Simulation summary

a pyrite-type PdSe₂(010) slab (15.0 Å thick layer) was studied in vdW-DF-cx, where its work function equals 4.97 eV. Measurements on PdSe2 (puckered pentagonal layered, Pbca) find a work function of 4.88 eV (film, 20 layers, Kelvin probe force microscopy).

an AgPd₅(101) slab (P4/mmm) (10.7 Å thick layer) was studied in HISS (remark: doubtful: it includes the strain energy of another functional's geometry), where its surface energy equals 1.35 J/m².

Within BEEF-vdW, an Ag₃Te₂(101) slab (P-42₁m) (8.3 Å thick layer) (remark: doubtful: it includes the strain energy of another functional's geometry) is found to have a surface energy of 0.20 J/m².

The point defect As_Ti in Rh₃Ti (Pm-3m) (1 of 8 replaced) was studied in HSE06, where its density of states within about 0.4 eV of the Fermi level equals 0.547 states/eV per atom.

The (110) surface of Mn2As2O7 (C2/m) (5.2 Å film) was studied in LDA (remark: not the ground state), where its surface energy equals 0.76 J/m².

The (101) surface of Fe8Si (I4/mmm) (6.2 Å film) was studied in PBEsol, where its net magnetic moment equals 2.14 μB per atom.

Cl substituting for O in CmO2 (Fm-3m) (1 in 16) was studied in TM (remark: doubtful), where its density of states within about 0.4 eV of the Fermi level equals 0.603 states/eV per atom and its spin polarisation near the Fermi level equals 100 %.

Within HISS, a HgP₂(001) slab (P4₃2₁2) (19.6 Å thick layer) is found to have a theoretical smallest direct gap of 2.427 eV.

BiFeO₄ (Cmmm) was studied in HSE06, where its volume equals 11.9 Å³ per atom.

The (11-20) surface of YCu3P2 (P-3m1) (5.9 Å film) was studied in HSE06 (remark: doubtful), where its theoretical smallest direct gap equals 0.288 eV.

A (100) surface slab of Au₃Pd₈ (~8 Å slab cut parallel to {510} of the cubic parent structure, with Ni occupying the outermost Pd sites) was studied in PBEsol, where its mean distance to the nearest neighbour equals 2.651 Å, its height between the outermost atoms equals 7.280 Å and its distance from a replaced site to the nearest atom of the rest of the film equals 2.422 Å.

Within v2-sregTM, an Al₆FeGe₂(10-10) slab (P-62m) (11.7 Å thick layer) is found to have a work function of 3.92 eV.

Within r2SCAN, a BaBiHMg(100) slab (P4/nmm) (7.1 Å thick layer) is found to have a surface energy of 0.65 J/m².

an ordered AlAs₀.₅Sb₀.₅(010) slab (Pmc2₁) (14.4 Å thick layer) was studied in HSE06, where its surface energy equals 0.60 J/m².

Within PET-OMat-S (machine-learned potential), the neutral point defect Hf_In in Hf₄InN₂Zn (P-6m2) (32-atom simulation cell, with respect to the elemental phases) is found to have a formation energy of 0.41 eV.

The point defect Rh_Al in Al₆Ca₄O₁₃ (I-43m) (1 of 12 replaced) was studied in r²SCAN+D3(BJ), where its net spin moment of the cell equals 2 μB and its largest spin moment on one atom equals 1.158 μB.

Within PBEsol, the neutral point defect Vac_Te (next to 3 Hf) in a sheet of Hf₂PtSe₄Te₂ (27-atom supercell) (remark: doubtful) is found to have an ionization potential of 5.02 eV.

I substituting for Te (next to 4 Tl and 2 Zr) in Tl4ZrTe4 (C2/m) (1 in 12) was studied in r2SCAN, where its lattice constant a equals 15.09 Å, its lattice constant b equals 4.367 Å, its lattice constant c equals 11.21 Å, its mean distance from the doped site to its 6 nearest neighbours equals 3.478 Å and its change in volume per atom equals 0.368 %.

Within HSEsol, a BaOSZn(100) slab (Pca2₁) (9.4 Å thick layer) is found to have an ionization potential of 5.00 eV.

AgCo₈Ni (P3m1) was studied in OFR2 (remark: doubtful: it includes the strain energy of another functional's geometry), where its formation energy equals 0.12 eV per atom.

Within BEEF-vdW, Co₈Ga₄Nb₃Ta (Pm-3m) is found to have a density of states within about 0.4 eV of the Fermi level of 0.416 states/eV per atom, a spin polarisation near the Fermi level of 28.17 % and a largest spin moment on one atom of 1.008 μB.

Within r2SCAN, Mo₅V₃ (P4/mmm) is found to have a formation energy of -0.13 eV per atom.

a BaMgSi(010) slab (Pnma) (9.5 Å thick layer) was studied in HISS+SOC, where its theoretical smallest direct gap equals 0.594 eV.

Co (P6/mmm) was studied in r2SCAN, where its density of states within about 0.2 eV of the Fermi level equals 0.707 states/eV per atom, its mean Fermi velocity equals 3.765 10⁵ m/s, its spin polarisation near the Fermi level equals -64.97 % and its largest spin moment on one atom equals 1.825 μB. When Co (P63/mmc) is measured, the ordered moment is 1.72 μB (for Co, 0 K, neutron diffraction).